First-principles data

When NiV2O6 [Amm2] is calculated with r²SCAN+U, the electron effective mass along [010] is 1.9 m_e, the electron effective mass along the a axis is 2.2 m_e and the electron effective mass along the c axis is 26 m_e.
When TlCoZrS3 [P21/m] is calculated with DFT (r2SCAN), the electron effective mass along [010] is 0.45 m_e, the effective electron mass along a* is 1.7 m_e and the electron effective mass along the c axis is 2.6 m_e.
When Rb2MgTiS4 [I-4] is calculated with r²SCAN+rVV10, the m_e* (∥ ab) is 1.6 m_e and the electron effective mass along the c axis is 5.6 m_e.
We ran DFT (r2SCAN) on SmPN3 [C2/c] and found that its electron effective mass at 8° from the normal to the ab plane is 0.48 m_e, its electron effective mass along [010] is 2.9 m_e and its conduction-band effective mass at 8° from the a axis is 3.9 m_e.
When Li3RuCl8 [C222] is calculated with DFT (r2SCAN), the electron effective mass along the a axis is 2.8 m_e, the electron effective mass along [010] is 10 m_e and the electron effective mass along the c axis is 38 m_e.
We ran r²SCAN+U+rVV10 on TlZnCrCl6 [P312] and found that its m_e* (∥ ab) is 7.6 m_e and its electron effective mass along the c axis is 5.8 m_e.
When Li2V(AsO4)(CO3) [P21/m] is calculated with DFT (r2SCAN), the electron effective mass along [010] is 2.7 m_e.
When Sr4N2HI [R-3m] is calculated with DFT (r2SCAN), the m_e* (∥ ab) is 0.74 m_e and the electron effective mass along the c axis is 1.1 m_e.
We ran r²SCAN+rVV10 on C22H16O [P-1] and found that its electron effective mass m_e* at 2° from c is 9.5 m_e.
When Cu2MoSe4 [I-42m] is calculated with r²SCAN+rVV10, the m_e* (∥ ab) is 1.2 m_e and the electron effective mass along the c axis is 4.4 m_e.
We ran r²SCAN+rVV10 on KNa2TlI4 [P2/m] and found that its effective mass m_n* for electrons 6° away from [101] is 0.31 m_e, its electron effective mass along [010] is 1.0 m_e and its effective mass m_n* for electrons 8° away from [10−1] is 1.1 m_e.
We ran r²SCAN+rVV10 on K2Li2NpSe4 [C2/m] and found that its electron effective mass along [010] is 2.2 m_e and its conduction-band effective mass at 4° from the a axis is 48 m_e.
When Ra3SrTe4 [Cmmm] is calculated with r²SCAN+rVV10, the electron effective mass along [010] is 0.38 m_e, the electron effective mass along the a axis is 0.44 m_e and the electron effective mass along the c axis is 0.44 m_e.
When KLiCdS2 [C2/m] is calculated with r²SCAN+rVV10, the electron effective mass along [010] is 0.23 m_e, the effective mass of electrons in the [101] direction is 0.34 m_e and the effective mass m_n* for electrons 21° away from [10−1] is 0.40 m_e.
When C12H8F2N2 [P21/c] is calculated with r²SCAN+rVV10, the electron effective mass along [010] is 3.1 m_e and the electron effective mass along the a axis is 10 m_e.
We ran DFT (r2SCAN) on Ca2MnP2 [Ibam] and found that its electron effective mass along the c axis is 0.47 m_e, its electron effective mass along [010] is 0.59 m_e and its electron effective mass along the a axis is 1.6 m_e.
When ordered Mg0.25Cd0.75Te [I-42m] is calculated with r²SCAN+rVV10, the m_e* (∥ ab) is 0.13 m_e and the electron effective mass along the c axis is 0.14 m_e.
When UH2Br [R-3m] is calculated with r²SCAN+rVV10, the m_e* (∥ ab) is 1.1 m_e and the electron effective mass along the c axis is 8.1 m_e.
When wolframite-type MnMoO4 [P2/c] is calculated with r²SCAN+U, the electron effective mass along [010] is 1.5 m_e, the electron effective mass at 12° from the normal to the ab plane is 3.7 m_e and the conduction-band effective mass at 12° from the a axis is 8.3 m_e.
We ran DFT (r2SCAN) on ZnScF5 [C2/c] and found that its conduction-band effective mass 6° off the bc-plane normal is 0.74 m_e, its electron effective mass along [010] is 0.83 m_e and its electron effective mass m_e* at 6° from c is 0.84 m_e.
When Sr7Zr(BO3)6 [R-3] is calculated with DFT (r2SCAN), the m_e* (∥ ab) is 2.1 m_e and the electron effective mass along the c axis is 3.0 m_e.
When C7H5BrN2 [P21/c] is calculated with r²SCAN+rVV10, the effective mass m_n* for electrons 23° away from [10−1] is 3.0 m_e, the effective mass m_n* for electrons 2° away from [101] is 4.3 m_e and the electron effective mass along [010] is 7.0 m_e.
Experiment gives Bi2O2Se (I4/mmm) an electron mass of 0.13 m_e (in the basal plane, Shubnikov-de Haas oscillations) and an electron mass of 0.37 m_e (along c). When Bi2O2Se [I4/mmm] is calculated with DFT (r2SCAN), the m_e* (∥ ab) is 0.15 m_e and the electron effective mass along the c axis is 0.46 m_e.
We ran r²SCAN+rVV10 on CsRb3Tl2Br6 [C2/m] and found that its electron effective mass along [010] is 0.39 m_e, its conduction-band effective mass normal to the (001) plane is 0.63 m_e and its electron effective mass along the a axis is 1.4 m_e.
We ran r²SCAN+rVV10 on C9H11Cl3N2O3 [P-1] and found that its effective mass m_n* for electrons 11° away from [110] is 7.0 m_e, its electron effective mass m_e* at 23° from c is 11 m_e and its effective mass m_n* for electrons 23° away from [1−11] is 43 m_e.
When Zn2MoO4(SeO3) [P21] is calculated with DFT (r2SCAN), the conduction-band effective mass at 4° from the a axis is 2.5 m_e, the electron effective mass along [010] is 6.1 m_e and the electron effective mass at 4° from the normal to the ab plane is 9.7 m_e.
We ran DFT (r2SCAN) on Mg2SiO4 [Fddd] and found that its electron effective mass along the c axis is 0.39 m_e, its electron effective mass along [010] is 0.41 m_e and its electron effective mass along the a axis is 0.42 m_e.
When SrMo3(BO3)4 [P1] is calculated with r²SCAN+U, the effective mass m_n* for electrons 3° away from [110] is 20 m_e.
We ran r²SCAN+U on Na3Cr3VO8 [C2] and found that its electron effective mass along [010] is 2.0 m_e and its electron effective mass m_e* at 2° from c is 9.7 m_e.
We ran r²SCAN+U+rVV10 on ordered Cs0.5Li0.5FeI4 [P-3] and found that its m_e* (∥ ab) is 8.7 m_e and its electron effective mass along the c axis is 30 m_e.
We ran r²SCAN+rVV10 on InGaS3 [P1] and found that its electron effective mass at 4° from the normal to the ab plane is 0.32 m_e and its m_e* perpendicular to that axis is 0.25 m_e.
When ScUS3 [Cmcm] is calculated with DFT (r2SCAN), the electron effective mass along the a axis is 0.91 m_e, the electron effective mass along the c axis is 6.3 m_e and the electron effective mass along [010] is 15 m_e.